crystal & space group & case & method & remark & result & observed \\
\hline
MgAl$_2$Si$_2$ & #164 & - & GGA-PBEsol & - & compression modulus 68 GPa & - \\
Ta2GeC & P63/mmc & - & GGA-PBEsol & - & density of states within about 0.2 eV of the Fermi energy 0.308 states/eV per atom; arithmetic mean of the Voigt and Reuss shear moduli 110.5 GPa; Young's modulus E in the Hill approximation 285.1 GPa; C$_{11}$ 325.4 GPa; C$_{12}$ 153.4 GPa; C$_{13}$ 189.5 GPa & - \\
LiTlO$_2$ & #156 & - & GGA-PBEsol & - & V/N 12.9 Å³ per atom & - \\
CsKGeCl$_6$ & #216 & - & PET-OMat-S (machine-learned potential) & - & V/N 30.6 Å³ per atom & - \\
LaPd3Au2 & P6/mmm & - & PET-OMat-S (machine-learned potential) & without LO-TO splitting & highest Γ-point phonon frequency 229 1/cm & - \\
LaZnPO & #166 & uniaxially strained by -1.5% along [11$\bar{2}$0] & HSE03 & without LO-TO splitting & highest Γ-point phonon frequency 423 1/cm & - \\
spinel Si$_3$N$_4$ & - & [001], [110] shear strain component = +3.6% & HISS & - & calculated E$_g$ 5.10 eV & unstrained Si3N4 (Fd-3m): band gap = 4.85 eV (powder, soft X-ray emission and absorption) \\
TaNbSi2C4 & P3m1 & -3% biaxial strain in the (10-10) plane & PET-OMat-S (machine-learned potential) & - & lowest ω$_{opt}$(Γ) (< 0 if imaginary) 47.39 1/cm & - \\